{"compound": "Hf2ZrNbO8", "space_group": "Amm2, No. 38", "system": "[001], [010] shear strain component = +4.5%", "method": "r²SCAN", "calculated E_g [eV]": 0.00}
{"compound": "Hg4P", "space_group": "R-3m, No. 166", "method": "PBE", "calculated E_g [eV]": 0.00}
{"compound": "MnZnS2", "space_group": "Cm, No. 8", "system": "+1.5% isotropic strain within the (001) plane", "method": "PBE", "maximum local spin moment [μ_B]": 4.173}
{"compound": "stishovite (SiO2)", "space_group": "P42/mnm", "method": "LDA", "remark": "doubtful: it includes the strain energy of another functional's geometry", "energy relative to the P1 phase [meV per atom]": -52.24}
{"compound": "TiRuO4", "space_group": "Cmmm, No. 65", "system": "-3% isotropic strain within the (100) plane", "method": "PBE", "magnetization M [μB/atom]": 0.19}
{"compound": "NiAs-type NiTe", "space_group": "P63/mmc, No. 194", "system": "-0.5% isotropic strain within the (0001) plane", "method": "r²SCAN", "lowest Γ-point phonon frequency excluding acoustic modes (imaginary reported as negative) [cm-1]": 98.77}
{"compound": "wurtzite ZnS", "space_group": "P63mc, No. 186", "method": "mBJ", "direction-averaged hole mass m_h (harmonic mean) [m_e]": 0.661, "measured": "hole mass 1.4 m_e (along c, top)"}
{"compound": "SiGe", "space_group": "Iba2, No. 45", "system": "+2.4% isotropic strain within the (001) plane", "method": "PBEsol", "calculated E_g [eV]": 0.00, "measured": "Si0.5Ge0.5 (alloy, amorphous): optical gap 1.43 eV (film, hydrogenated a-Si,Ge:H, about 50 at.% Ge, magnetron sputtered, Tauc plot)"}
{"compound": "Al4PAs3", "space_group": "Cm, No. 8", "method": "PBE+D3(BJ)", "direction-averaged hole mass m_h (harmonic mean) [m_e]": 0.269, "G_Hill [GPa]": 42.08, "VRH-averaged elastic modulus E [GPa]": 106.8, "Hill-averaged Poisson ratio": 0.269, "empirical-model Hv [GPa]": 6.354}
{"compound": "Ta3VC4", "space_group": "C2/m, No. 12", "system": "R-3m ordered phase", "method": "PBEsol", "crystallographic density D_x [g/cm³]": 12.73, "average nearest-neighbor distance ⟨d_NN⟩ [angstrom]": 2.177}
{"compound": "WMoN2", "space_group": "P3m1", "system": "+3% biaxial strain in the (10-10) plane, other dimensions held", "method": "LDA", "remark": "doubtful: the average over energy may be far from the value at the Fermi level itself, and can even change the other way", "N(E) within ~0.2 eV of E_F [states/eV per atom]": 0.697}
{"compound": "CaSnCl4", "space_group": "P4/nmm", "system": "at 1 GPa", "method": "GLLB-SC", "direction-averaged hole mass m_h (harmonic mean) [m_e]": 1.835}